Q: What does PBE0 give for SnC (P6$_3$mc, hexagonal)?
A: The calculated band-gap energy is 2.20 eV.

Task: estimate the PBEsol0 result for diamond cubic Si (Fd$\bar{3}$m, cubic).
Answer: calculated band-gap energy 1.95 eV
Experimentally, it has a band gap of 1.12 eV (diamond cubic, 300 K, absorptance spectroscopy with Tauc analysis).

Task: estimate the revPBE result for CdTiN2 (R-3m) (-0.8% biaxial strain in the (0001) plane).
Answer: calculated band-gap energy 0.80 eV

Task: estimate the HSE06 result for ordered MoSe$_{1.5}$Te$_{0.5}$ (P3m1, trigonal) (P3m1 ordered phase, 6% dissimilar pairs).
Answer: calculated band-gap energy 1.02 eV
In the lab, MoSe1.5Te0.5 (alloy, P63/mmc) shows an optical gap of 1.42 eV (1 layer, photoluminescence peak).

Task: estimate the PBEsol result for ordered Hf$_{0.25}$Zr$_{0.75}$S$_2$ (Amm2, orthorhombic).
Answer: calculated band-gap energy 0.78 eV

Task: estimate the HSE06 result for LiLaBr$_4$ (R$\bar{3}$m, rhombohedral).
Answer: calculated band-gap energy 3.19 eV

Task: estimate the r2SCAN result for ordered AlP$_{0.4}$As$_{0.6}$ (I$\bar{4}$m2, tetragonal) (-1% [100] uniaxial strain).
Answer: calculated band-gap energy 1.66 eV

Q: What does rev-vdW-DF2 give for SnReS$_4$ (P3m1, trigonal) (at 1 GPa)?
A: The calculated band-gap energy is 0.00 eV.

Task: estimate the PBE+SOC result for ordered Sn$_{0.625}$Si$_{0.375}$ (P3m1, trigonal).
Answer: calculated band-gap energy 0.00 eV

Q: What does GW (G0W0@PBE) give for GaAl2As3 (P3m1)?
A: The calculated band-gap energy is 1.80 eV.

Q: What does GW (G0W0@PBE) give for In$_3$P$_2$As (P3m1, trigonal)?
A: The calculated band-gap energy is 0.66 eV.

Task: estimate the AM05 result for GaAl$_5$As$_6$ (Cm, monoclinic) (+2% [100] uniaxial strain).
Answer: calculated band-gap energy 1.00 eV

Q: What does RPBE give for zincblende InSb (F$\bar{4}$3m, cubic) (+2.4% [111] uniaxial strain)?
A: The calculated band-gap energy is 0.00 eV.
Experiment gives unstrained InSb (F-43m) a band gap of 0.17 eV (298 K).

Q: What does HSE06 give for alpha-CuInSe$_2$?
A: The calculated band-gap energy is 0.64 eV.
Experiment gives it a band gap of 1.04 eV (chalcopyrite, single crystal, 300 K, spectroscopic ellipsometry).

Q: What does vdW-DF-cx give for PbZnSe$_2$ (P3m1, trigonal)?
A: The calculated band-gap energy is 0.52 eV.

Task: estimate the LAK result for double perovskite strontium copper tellurate.
Answer: calculated band-gap energy 1.14 eV

Task: estimate the RPBE result for ordered Cs$_{0.25}$Rb$_{0.75}$H (Pm$\bar{3}$m, cubic).
Answer: calculated band-gap energy 2.74 eV

Q: What does SCAN give for Ca2CuO3 (Immm) (+2.4% shear strain between [001] and [100])?
A: The calculated band-gap energy is 0.00 eV.
In experiments on unstrained Ca2CuO3 (Immm), the band gap is 1.7 eV (electron spectroscopy).

Q: What does r2SCAN give for Y4Al4Ge3Si (Amm2) (+3% biaxial strain in the (001) plane)?
A: The calculated band-gap energy is 0.00 eV.

Q: What does HSE06@PBE give for a 2D form of ordered MoS$_{0.5}$Se$_{1.5}$?
A: The calculated band-gap energy is 2.16 eV.

Task: estimate the mBJ result for ordered Na$_{0.75}$Li$_{0.25}$S (P$\bar{3}$m1, trigonal).
Answer: calculated band-gap energy 2.55 eV

Q: What does PBE give for Na3LiCl3I (R3m)?
A: The calculated band-gap energy is 2.88 eV.

Q: What does HSE06@PBE give for ZrSnSe4 (I-4)?
A: The calculated band-gap energy is 1.68 eV.

Q: What does vdW-DF-cx give for CaPb$_2$Zr$_3$O$_9$ (P4mm, tetragonal) (biaxially strained by -1.5% in the (001) plane, cell otherwise fixed)?
A: The calculated band-gap energy is 2.61 eV.